Calculated properties

Compound; Symmetry; Theory; Average volume per atom [Å³/atom]; lab value
RbNaTiO3; Cmcm; DFT (r2SCAN); 15; -
Cs₂S₂ (dicesium disulfide); P6̄2m, No. 189; r2SCAN+rVV10; 39; Cs2S2 (Immm): volume 43.97 Å³/atom (diffraction)
Sc2Ti2O5Se2; I4/mmm; DFT (r2SCAN); 15; -
Rh2Ir3Si3; Pbam; DFT (PBE); 14; -
GaBr3; P21/c; r2SCAN+D4; 33; volume 32.76 Å³/atom (diffraction)
Ca2AgBiS4; P2/c; DFT (r2SCAN); 23; -
Y₂OsC₂; Pnma, No. 62; DFT (r2SCAN); 16; -
LiYSiO₄; P2₁/c, No. 14; DFT (r2SCAN); 12; -
CsIrF₆; R3̄, No. 148; DFT (r2SCAN); 18; -
RbCdF₃ (rubidium cadmium fluoride); I4/mcm, No. 140; r2SCAN+rVV10; 17; -
KCuFeF₆; P4/nmm, No. 129; r2SCAN+U; 14; -
BaTeO₃ (barium tellurite); R3c, No. 161; r2SCAN+rVV10; 17; BaTeO3 (P21/m): volume 18.76 Å³/atom (diffraction)
ScPt₂Sn₂; P2₁/m, No. 11; DFT (r2SCAN); 21; -
Na2Te; Fm-3m; DFT (PBE); 33; volume 32.60 Å³/atom (diffraction)
Li₄TiS₄; P4̄3m, No. 215; HSEsol; 21; -
HfMo₄Ge₃; Ima2, No. 46; DFT (PBE); 16; -
Fe₃Ir₄Si; P3̄m1, No. 164; DFT (r2SCAN); 13; -
Mn₂GeO₅; C2/c, No. 15; r2SCAN+U+rVV10; 10; -
As₂O₃ (arsenic trioxide); P1̄, No. 2; r2SCAN+D4; 17; As2O3 (P21/c): volume 15.41 Å³/atom (diffraction)
CaNiZn; P6₃/mmc, No. 194; DFT (r2SCAN); 19; -
Sr₂TiO₄ (strontium orthotitanate); P2₁/c, No. 14; r2SCANh; 15; Sr2TiO4 (I4/mmm): volume 13.58 Å³/atom (diffraction)
RbNa₅O₃; I4̄m2, No. 119; DFT (r2SCAN); 19; -
PtPoO4; P21/c; r2SCAN+rVV10; 12; -
Sr₂MgHg₃Bi₄; P3m1, No. 156; r2SCAN+rVV10; 32; -